Simulation summary

## In2PAs (P-4m2), Sn substituting for As, 12.5% Sn
PBEsol results
lattice constant a: 4.246 Å
lattice constant c: 6.026 Å
mean distance from the doped site to its 4 nearest neighbours: 2.728 Å
change in volume per atom: 1.444 %

## ordered Ta₀.₅Nb₀.₅S₂ (P6₃/mmc)
PBE+D3(BJ) results
lattice constant a: 3.311 Å
lattice constant c: 22.99 Å

## umangite (Cu₃Se₂)
PBEsol results
lattice constant a: 6.249 Å
lattice constant c: 4.342 Å
density: 6.826 g/cm³
mean distance to the nearest neighbour: 2.423 Å
shortest distance between two atoms: 2.402 Å
observed: a = 6.402, c = 4.276 Å (umangite, tetragonal), density = 6.604 g/cm³ (umangite, tetragonal, 298 K, natural mineral)

## cubic boron monoarsenide
r2SCAN results
lattice constant a: 4.787 Å
density: 5.192 g/cm³
mean distance to the nearest neighbour: 2.073 Å
shortest distance between two atoms: 2.073 Å
observed: a = 4.777 Å, density = 5.22 g/cm³

## ordered SnS₁.₅Se₀.₅ (P3m1), Bi incorporated on the S sublattice (site 2 of 6), Bi doping level: 5.56%
PBE+D3(BJ) results
lattice constant a: 3.732 Å
lattice constant c: 23.45 Å
mean distance from the doped site to its 3 nearest neighbours: 3.048 Å
change in volume per atom: 0.995 %

## SbPO₅ (C2/c)
LDA results
lattice constant a: 6.704 Å
lattice constant b: 8.081 Å
lattice constant c: 7.007 Å
observed: a = 6.791, b = 8.033, c = 7.046 Å (diffraction structure determination, on the paper's own axes)

## PtCuSn₂ (P3̄m1)
PBEsol results
lattice constant a: 4.114 Å
lattice constant c: 5.227 Å
density: 10.75 g/cm³
mean distance to the nearest neighbour: 2.658 Å
shortest distance between two atoms: 2.613 Å

## TaTiSi₂, thin (010)-oriented layer, film thickness ~10 Å, plane indexed on the ordered lattice
PBEsol results
lattice constant a: 3.688 Å
lattice constant b: 6.420 Å
mean distance to the nearest neighbour: 2.460 Å
height between the outermost atoms: 9.114 Å

## NaLiBa₂As₂ (P6̄2m), Se incorporated on the As sublattice (next to 6 Ba and 3 Na), on 1 of 12 sublattice sites
PBE results
lattice constant a: 8.031 Å
lattice constant c: 9.497 Å
mean distance from the doped site to its 9 nearest neighbours: 3.371 Å
change in volume per atom: -0.064 %

## Zr2TiN3 (P-3m1), Hf substituting for Zr, 1 in 8
PBEsol results
lattice constant a: 3.146 Å
lattice constant c: 7.659 Å
mean distance from the doped site to its 6 nearest neighbours: 2.226 Å
change in volume per atom: -0.243 %

## hexagonal lanthanum(III) oxide (P3̄m1), As incorporated on the O sublattice (4-fold site), on 1 of 18 sublattice sites
PBE results
lattice constant a: 4.033 Å
lattice constant c: 6.260 Å
mean distance from the doped site to its 4 nearest neighbours: 2.857 Å
change in volume per atom: 6.003 %

## AuAg (R3̄m), Zn incorporated on the Au sublattice, Zn doping level: 12.5%
PBE results
lattice constant a: 2.933 Å
lattice constant c: 14.30 Å
mean distance from the doped site to its 12 nearest neighbours: 2.912 Å
change in volume per atom: -1.101 %